DFT results

Q: What does isotropic Eliashberg theory in PBEsol give for hexagonal Laves phase Be2Re?
A: The superconducting Tc within the isotropic approximation to Eliashberg theory is 0.9 K.

Task: estimate the r2SCAN result for RhYB4 (Cmmm, No. 65).
Answer: net spin moment 0.00 μB per atom

Task: estimate the r2SCAN result for BaHo2NiO5 (Immm).
Answer: V/N 13.4 A^3/atom
When it is measured, the volume is 13.66 Å³/atom (diffraction).

Q: What does r2SCAN+rVV10, from the optical spectrum give for TaHg3ClF5 (Cm, No. 8)?
A: The free-carrier plasma frequency ωp is 4.29 eV.

Task: estimate the r2SCAN+rVV10 result for W2NaO2Br6 (Immm, No. 71).
Answer: lowest plasma energy Ep over electric-field directions 0.06 eV, solar absorptance of a flat surface 74 %, Q_LSP (−ε′/ε″) at 633 nm 0.00 and reflectance at 633 nm 22 %

Task: estimate the r2SCAN result for CoNaAs (P4/nmm, No. 129).
Answer: mass per unit volume 4.98 g/cm3, E_coh per atom 3.22 eV atom⁻¹ and N(EF) 0.644 per eV per atom

Q: What does r2SCAN+rVV10 give for AuNbO2Br4 (P42/mmc)?
A: The mass per unit volume is 3.90 g/cm3, the E_coh per atom is 3.70 eV atom⁻¹ and the N(EF) is 0.407 per eV per atom.

Q: What does r2SCAN+rVV10 give for ZnICl (P31, No. 144)?
A: The maximum electromechanical coupling coefficient k_t² is 0.6 % and the largest e33 over all crystal orientations is 0.09 C m⁻².

Task: estimate the HSE06 result for MgAl2GeAs4 (I-4).
Answer: calculated band-gap energy 1.32 eV

Task: estimate the derived from HSE06+D3 and from r2SCAN's bands fitted to HSE06's (with spin-orbit coupling) result for Mg2Cu2Se3 (R-3m, No. 166) (temperature: 300, bands: hse06, carriers: holes, doping: 19).
Answer: calculated Eg^SOC 2.03 eV

Task: estimate the DD-RSH-CAM with spin-orbit coupling result for GaPSeS3 (P21/c).
Answer: calculated difference between the lowest direct and fundamental band gaps (E_dir − Eg) in DD-RSH-CAM 0.00 eV

Q: What does r2SCAN give for NbSiAs (P4/nmm)?
A: The electrical resistivity of a square nanowire 8 nm wide at room temperature (r2SCAN) is 82.4 μΩ·cm.

Task: estimate the PBE result for Nb2TiC (I4/mmm, No. 139).
Answer: net spin moment 0.00 μB per atom

Q: What does optB86b-vdW give for TlF (Fm-3m)?
A: The net spin moment is 0.00 μB per atom.

Task: estimate the r2SCAN+rVV10 result for K4AgCl5 (I4) (remark: without LO-TO splitting).
Answer: highest-frequency Γ mode without LO–TO splitting 198 cm-1

Task: estimate the PBEsol result for In3Ni2 (P-3m1, No. 164).
Answer: V/N 17.3 A^3/atom
When it is measured, the volume is 17.65 Å³/atom (diffraction).

Q: What does r2SCAN+rVV10 give for RuLa2I (R-3m, No. 166)?
A: The charge-current spin polarization Pj (majority spin positive) is 0.0 %, the Fermi velocity (RMS average) is 4.63 10⁵ m/s, the minimum plasma frequency over all directions is 1.94 eV, the ρλ figure of merit is 24.7 10⁻¹⁶ Ω m², the resistivity × electron MFP, best axis is 19.5 10⁻¹⁶ Ω m² and the ρ × λ (worst-case axis) is 52.7 10⁻¹⁶ Ω m².

Task: estimate the HSE06 result for LiSbO3 (R3c).
Answer: calculated band-gap energy 3.88 eV

Task: estimate the r2SCAN result for TlKO (C2/m, No. 12).
Answer: electron band mass 0.42 m₀

Q: What does r2SCAN+rVV10 give for Bi2CaNa4 (R-3m, No. 166)?
A: The mass per unit volume is 4.41 g/cm3, the E_compound − E_competing phases is 33 meV per atom and the E_coh per atom is 2.30 eV atom⁻¹.

Task: estimate the r2SCAN result for Cd3SrO4 (Cmmm, No. 65).
Answer: net spin moment 0.00 μB per atom

Q: What does PBEsol give for PbIn (I41/amd, No. 141)?
A: The electron-phonon-coupling-weighted log-average phonon energy is 4.7 meV, the London magnetic penetration depth of the defect-free crystal is 36 nm, the ξ_clean is 159 nm, the superconducting gap variation over the Fermi surface is 28 %, the product λ⟨ω²⟩ of EPC constant and mean square phonon frequency is 47 meV² and the depairing current density Jd of the defect-free crystal is 49 MA/cm².

Q: What does r2SCAN+rVV10 give for Li3CuTiSe4 (P-42m)?
A: The V/N is 22.3 A^3/atom.

Task: estimate the r2SCAN result for TiCaSrO4 (I4mm, No. 107).
Answer: electron band mass 0.67 m₀

Task: estimate the r2SCAN result for PbTlMgNa (F-43m, No. 216).
Answer: mass per unit volume 7.50 g/cm3, E_compound − E_competing phases 4 meV per atom, E_coh per atom 2.10 eV atom⁻¹ and N(EF) 0.12 per eV per atom

Q: What does r2SCAN give for KLiS (P4/nmm)?
A: The mass per unit volume is 2.01 g/cm3, the E_compound − E_competing phases is -41 meV per atom and the E_coh per atom is 3.22 eV atom⁻¹.

Task: estimate the PBEsol result for DySb (Fm-3m).
Answer: fully quasi-harmonic average linear thermal expansivity at room temperature using the PBEsol functional 10.6 ×10⁻⁶ K⁻¹

Q: What does r2SCAN+rVV10 give for antiperovskite Ca3PbO (Pm-3m)?
A: The calculated band-gap energy is 0.16 eV.

Q: What does r2SCAN give for Rh3TmB2 (P6/mmm, No. 191)?
A: The V/N is 12.9 A^3/atom.

Task: estimate the linear response in PBEsol result for PbIn3 (R-3m, No. 166).
Answer: λ 1.23

Q: What does r2SCAN give for AuLi5N2 (P-3m1, No. 164)?
A: The mass per unit volume is 4.77 g/cm3 and the E_coh per atom is 3.03 eV atom⁻¹.

Q: What does HSE06 give for NaLiB2C2N2H6 (P-3m1, No. 164)?
A: The calculated band-gap energy is 6.37 eV.